Computed values

Q: What does r²SCAN give for Sc₄BS₃ (space group Cmmm)?
A: The volume per atom is 17.2 Å^3/atom.

Task: estimate the r²SCAN result for MgCd₂Se₃ (space group Cmc2₁).
Answer: electronic contribution to the dielectric constant from r2SCAN 5.48

Q: What does r²SCAN give for the (011̄8) facet of Hf₂CN (space group R3̄m)?
A: The workfunction is 2.63 eV.

Q: What does r²SCAN give for the (110) facet of Co₂Al₃ (space group I4/mmm)?
A: The workfunction is 4.62 eV.

Q: What does BEEF-vdW, on RPBE's structures give for the (211) facet of ZrNi₄As₂ (space group P4₂/mnm)?
A: The BEEF-vdW nitrogen adsorption energy E_ads is -0.27 eV.

Task: estimate the G0W0@r2SCAN (with r2SCAN's spin-orbit coupling added) result for orthorhombic LaInO₃.
Answer: computed G0W0+SOC direct band gap 4.70 eV and computed energy difference between the lowest direct and fundamental quasiparticle gaps (G₀W₀ including spin–orbit coupling) 0.00 eV

Q: What does r²SCAN give for CaCu₂Ga₂ (space group P4/nmm)?
A: The crystal density is 5.85 g/cm³, the E_hull (compound itself excluded from the hull) is 22 meV atom⁻¹, the cohesive energy (E_coh) is 3.45 eV atom⁻¹ and the DOS at E_F is 0.43 per eV per atom.

Q: What does r2SCAN+rVV10 give for AgSn₂As₃ (space group Cc)?
A: The crystal density is 5.75 g/cm³, the E_hull (compound itself excluded from the hull) is 39 meV atom⁻¹, the cohesive energy (E_coh) is 3.22 eV atom⁻¹ and the DOS at E_F is 0.01 per eV per atom.

As measured, AgGaTe2 (I-42d) has a volume of 29.51 Å³/atom (diffraction).
Task: estimate the HSE06+D3 result for chalcopyrite AgGaTe₂.
Answer: volume per atom 29.2 Å^3/atom

Task: estimate the the study of adsorption in HSE06+D4 (starting from r2SCAN's structures) result for the (001) facet of Ce₂Ni₂Rh₄B (space group I4/mmm).
Answer: ΔE_ads of N (HSE06-D4) -0.33 eV, ΔE_ads of O (HSE06-D4) -1.28 eV and ΔE_N* − ΔE_O* at the HSE06-D4 level 0.946 eV

In the lab, SiC (R3m) shows a band gap of 2.73 eV (24R, indirect, exciton energy gap, free-exciton binding energy not added, low temperature, optical absorption and luminescence).
Q: What does G0W0@r2SCAN give for 24R-SiC (space group R3m)?
A: The computed electronic energy gap E_g in the G0W0 approximation is 2.96 eV.

Q: What does r²SCAN give for kotulskite (PdTe) (space group P63/mmc)?
A: The bulk elastic modulus is 105 GPa.